Computed values

We ran DFT (r2SCAN) on Pd4RhSc5 (P4/mmm) (+1% biaxial strain in the (100) plane) (remark: doubtful) and found that its strain energy is 2.389 meV per atom.
When Sn2PbBa2O7 (I4/mmm) (at 10 GPa) is calculated with hybrid DFT (HSE06), the lattice parameter a is 4.030 Å, the c-axis lattice parameter is 20.92 Å, the volumetric mass density is 8.125 g/cm³, the average nearest-neighbor distance ⟨d_NN⟩ is 2.170 Å and the mean bond length between the Pb site and its 12 nearest neighbours is 2.828 Å.
We ran DFT-PBEsol on Pd2Co2Fe3Mn3 (P4mm) and found that its total magnetic moment per atom is 1.93 μB/atom.
We ran PET-MAD-S 1.6 (machine-learned potential) on CuRb2Po2 (Ibam) (+1% biaxial strain in the (001) plane) and found that its strain energy is 0.720 meV per atom and its mean biaxial stress (tension positive) is 0.294 GPa.
When ordered ZnSnP1.5Sb0.5 (C2) is calculated with MACE-MPA-0 (machine-learned potential), the VRH shear modulus G is 27.88 GPa, the VRH Young's modulus is 72.95 GPa, the ν_VRH is 0.308, the polycrystalline longitudinal sound velocity is 4.581 km/s, the polycrystalline transverse sound velocity is 2.413 km/s and the Θ_D (elastic) is 273.7 K.
We ran DFT (LDA) on HfSn2WSe8 (P3m1) and found that its density of electronic states g(E) within roughly 0.4 eV on either side of the Fermi level is 0.235 states/eV per atom.
When Zn2CdPb4STe6 (Cm) is calculated with DFT (r2SCAN), the volumetric mass density is 6.758 g/cm³, the average nearest-neighbor distance ⟨d_NN⟩ is 2.755 Å, the lattice parameter a is 18.36 Å, the unit-cell edge length b is 4.442 Å, the c-axis lattice parameter is 11.58 Å and the conventional unit-cell parameter β is 103.3 degrees.
When KCsSe (P4/nmm) is calculated with DFT (r2SCAN), the mean atomic volume is 40.1 Å³ per atom.
When Cr3C2 (Cmcm) (+3% biaxial strain in the (001) plane) is calculated with DFT-PBEsol, the density of electronic states g(E) within roughly 0.2 eV on either side of the Fermi level is 0.734 states/eV per atom, the strain energy is 26.65 meV per atom and the mean biaxial stress (tension positive) is 16.00 GPa.
We ran HSEsol on GaZn2Y3 (P-3m1) and found that its density of electronic states g(E) within roughly 0.2 eV on either side of the Fermi level is 0.595 states/eV per atom.
We ran MACE-MPA-0 (machine-learned potential) on Al4In2LuY (P4/mmm) and found that its minimum optical phonon frequency ω_min at the Γ point (imaginary modes negative) is 77.67 cm⁻¹.
We ran r2SCAN+D3(BJ) on VZrHfSe6 (R3) (on the lattice of HfZrTaSe6) and found that its total magnetic moment per atom is 0.12 μB/atom.
We ran DFT (r2SCAN) on CdGaPTe (R3m) and found that its E_f is -0.33 eV atom⁻¹.
When Th2ZrO6 (P-3m1) is calculated with MACE-MPA-0 (machine-learned potential), the minimum optical phonon frequency ω_min at the Γ point (imaginary modes negative) is -72.82 cm⁻¹.
We ran hybrid DFT (HSE06) on InCo2FeN (P4/mmm) (remark: doubtful; without LO-TO splitting) and found that its top zone-centre optical mode is 680 cm⁻¹.
We ran GFN1-xTB (tight binding) on GaP (Pa-3) and found that its K_0 is 64 GPa. When GaP (F-43m) is measured, the bulk modulus is 88.8 GPa (single crystal, 300 K, from single-crystal elastic constants).
When CoW5 (Cmmm) is calculated with DFT-PBEsol, the density of electronic states g(E) within roughly 0.2 eV on either side of the Fermi level is 0.855 states/eV per atom, the near-E_F spin polarization is -32.18 % and the largest local magnetic moment (spin contribution) is 1.264 μB.
When TlY2RbSe4 (P-6m2) is calculated with HSE12s, the electron effective mass is 0.68 m_e.
We ran PET-OMat-S (machine-learned potential) on NiAs-type BiPt and found that its C44 is 27.05 GPa, its ν_VRH is 0.370, its polycrystalline longitudinal sound velocity is 3.223 km/s, its polycrystalline transverse sound velocity is 1.463 km/s and its Θ_D (elastic) is 171.2 K. When it is measured, the Debye temperature is 157.6 K (single crystal, calorimetric, T^3 term of the low-temperature heat capacity in 0.1 T).
We ran DFT-PBEsol on BiInAu2Ni (P3m1) and found that its E_f is 0.07 eV atom⁻¹.
When Ti2YN3 (I4/mmm) (+1% biaxial strain in the (001) plane) is calculated with DFT (r2SCAN), the strain energy is 3.109 meV per atom and the mean biaxial stress (tension positive) is 4.653 GPa.
We ran DFT-PBEsol on Ti3Co2O8 (C2/m) and found that its largest local magnetic moment (spin contribution) is 2.502 μB.
When NaPbCoH6 (Cm) is calculated with PBEsol+DMFT, the maximum long-time d-shell magnetic moment in the paramagnetic phase is 0.000 μB and the maximum equal-time d-shell moment is 1.233 μB.
We ran DFT (r2SCAN) on ST12 Ge (+1.5% biaxial strain in the (100) plane) and found that its mean atomic volume is 21.4 Å³ per atom. When unstrained Ge (P43212) is measured, the volume is 20.45 Å³/atom (diffraction).
When CdKRbO2 (I4mm) (+1.5% biaxial strain in the (001) plane) is calculated with DFT-PBEsol, the electron effective mass is 0.65 m_e.
When In4SiS3 (Cmmm) is calculated with HISS+SOC, the density of electronic states g(E) within roughly 0.4 eV on either side of the Fermi level is 0.245 states/eV per atom.
We ran PBEsol+DMFT on Ni3CoCa2 (C2/m) (+3.6% uniaxial strain along [010]) and found that its maximum long-time d-shell magnetic moment in the paramagnetic phase is 0.707 μB, its maximum equal-time d-shell moment is 1.473 μB and its quasiparticle mass enhancement factor m*/m_b is 1.965.
When CuCaAsF (P4/nmm) (on the lattice of SrCuAsF) is calculated with DFT (r2SCAN), the computed bandgap is 0.00 eV.
When Cu3PdMg2 (R-3m) is calculated with PET-OMat-S (machine-learned potential), the E_f is -0.28 eV atom⁻¹.
We ran SevenNet-0 (machine-learned potential) on BiAlBr6 (R-3) and found that its VRH shear modulus G is 12.82 GPa, its VRH Young's modulus is 30.52 GPa, its C11 is 29.21 GPa, its C12 is 2.78 GPa, its C13 is 12.29 GPa and its C33 is 41.91 GPa.
We ran PET-OMat-S (machine-learned potential) on Co3WMo (Cc) (remark: without LO-TO splitting) and found that its top zone-centre optical mode is 325 cm⁻¹.
When LiLaF4 (P4/mmm) is calculated with hybrid DFT (HSE06) (remark: doubtful), the reciprocal of the direction-averaged inverse hole effective mass is 2.751 m_e.